DFT results

compound; space group; system; functional; remark; result; experiment
TaNbO5; Cm, no. 8; +3% shear strain between [001] and [010]; MGGAC; -; computed minimum direct band gap 3.693 eV; -
N; C2/c, no. 15; at 4 GPa; GLLB-SC; doubtful: the differences between the cells may be largely numerical noise or rounding; m_e* 1.68 mₑ; -
WZnAl2; I-4m2, no. 119; -; MS-PBEl; -; computed E_gap 0.00 eV; -
CsCa2BiO5; Immm; -; GGA-PBEsol; -; static k value 21.8; -
Te; P3_121, no. 152; +5.4% shear strain between [11-20] and [1-100]; PET-MAD-S 1.6+D3(BJ) (machine-learned potential); -; "strain energy per atom 2.992 meV/atom; shear stress τ 0.465 GPa"; -
AuPd2NiSn2; P3m1, no. 156; -; HSE06 hybrid DFT; -; "c33 216.1 GPa; c44 17.12 GPa; ν_VRH 0.412; longitudinal acoustic velocity (polycrystalline average) 3.905 km/s; S-wave velocity of the polycrystalline material 1.510 km/s; Debye temperature from elastic constants 200.5 K"; -
InGa2Se4; P-42m, no. 111; -; r2SCAN meta-GGA; -; near-Fermi-level density of states (DOS, window half-width ≈ 0.2 eV) 0.324 states/eV per atom; -
PbGe3Te4; R3m; at 3 GPa; GGA-PBEsol; -; V/N 26.9 Å^3/atom; -
Cu7Sn; Fm-3m, no. 225; -; SevenNet-0 (machine-learned potential); -; V/N 13.2 Å^3/atom; -
IrNi5; Cmmm, no. 65; -; rMS-RPBEl; -; magnetization M 0.67 μB/atom; -
Nb2TaAu2; I4/mmm, no. 139; on the lattice of Nb2VAu2; HSE06 hybrid DFT; -; "c33 319.9 GPa; c44 90.03 GPa; ν_VRH 0.353; longitudinal acoustic velocity (polycrystalline average) 4.841 km/s; S-wave velocity of the polycrystalline material 2.306 km/s; Debye temperature from elastic constants 302.4 K"; -
Fe5Ga; C2/m, no. 12; no spin; DFT-LDA; -; V/N 10.2 Å^3/atom; -
ilmenite-type ZnGeO3; R-3, no. 148; +2.25% shear strain between [0001] and [1-100]; HSE06+BSE; -; BSE refractive index at 589 nm 1.990; -
PtSe2; Pnnm, no. 58; -; r2SCAN meta-GGA; -; V/N 21.0 Å^3/atom; PtSe2 (P-3m1): volume 20.18 Å³/atom (diffraction)
CsPbI3; Cmcm, no. 63; +1.6% biaxial strain in the (001) plane, other dimensions held; DFT-LDA; -; computed E_gap 2.25 eV; -
CdGeSe; P3m1, no. 156; -; DFT-LDA; -; Debye temperature from elastic constants 235.1 K; -